DFT results

## Lu6HfO11 [Cmc2_1]
PBE0 results
volume: 15.5 Å³ per atom

## Sc7Ni2Ga [Cmc2_1]
r²SCAN results
largest atomic moment: 0.25 μB
magnetisation: 0.15 T
size of the spin polarisation at Fermi level: 3 %

## BiCu2O4 [C2/c]
r2SCAN+U results
bulk modulus: 155 GPa

## ZrI2 [P6_3/mmc]
DD-r2SCANH with spin-orbit coupling results
excess of the least direct gap over the band gap by DD-r2SCANH: 0.79 eV

## CuAu-I ordered In0.5Ga0.5As
r2SCAN+rVV10 results
density: 5.50 g/cm³
energy above competing phases: 23 meV/atom
cohesive energy: 3.32 eV/atom

## LiBe2AlS4 [Pc]
r²SCAN results
shear modulus: 41 GPa
Young's modulus: 105 GPa

## BaWO3F2 [P2_1]
HSE06 results
calculated band gap: 5.08 eV

## cubic BaFeO3
r2SCAN+U results
largest atomic moment: 3.60 μB
magnetisation: 0.75 T
size of the spin polarisation at Fermi level: 61 %
lead of parallel spins over the best other order: 30 meV per magnetic atom
lab value: saturation moment per atom 0.7 μB (cubic perovskite, powder, in a saturating field, magnetisation)

## NaBaMgGaS4 [I-4]
r²SCAN results
density: 3.29 g/cm³
energy above competing phases: 26 meV/atom
cohesive energy: 4.02 eV/atom

## CsNi2P2 [C2/m]
r²SCAN results
root-mean-square Fermi velocity: 5.56 10⁵ m/s
plasma frequency along a: 4.34 eV
plasma frequency along b: 3.35 eV
plasma frequency along c: 1.54 eV
ratio of the middle to the lowest plasma frequency: 3.5

## Sc3AsSe [R3m]
r²SCAN results
formation energy: -1.32 eV per atom

## GeO2 [Pbca]
HSEsol results
volume: 9.4 Å³ per atom
lab value: GeO2 (P42/mnm): volume 9.26 Å³/atom (diffraction)